DFT results

| Crystal | Space group | Functional | Volume [Å³ per atom] | observed |
|---|---|---|---|---|
| ZrSe<sub>3</sub> | #11 | rev-vdW-DF2 | 23.9 | volume = 23.74 Å³/atom (diffraction) |
| chalcopyrite MnGeAs<sub>2</sub> | - | BEEF-vdW | 24.4 | - |
| pyrite-type NiSe<sub>2</sub> | - | PET-OMATPES (a learned potential that was trained on r2SCAN), at its own relaxed structure and not DFT's | 18.2 | volume = 17.67 Å³/atom (diffraction) |
| Gd5Si3 | P63/mcm | DFT-HSE06 | 25.6 | volume = 25.19 Å³/atom (diffraction) |
| Bi2Fe4O9 | Pbam | DFT-PBEsol | 13.2 | volume = 13.34 Å³/atom (diffraction) |
| ErAu | #221 | PBE0 | 22.4 | volume = 22.08 Å³/atom (diffraction) |
| PdSn<sub>2</sub> | #142 | DFT-PBE | 22.5 | volume = 21.37 Å³/atom (diffraction) |
| fluorite-type SrCl<sub>2</sub> | #225 | vdW-DF-cx | 27.8 | volume = 28.30 Å³/atom (diffraction) |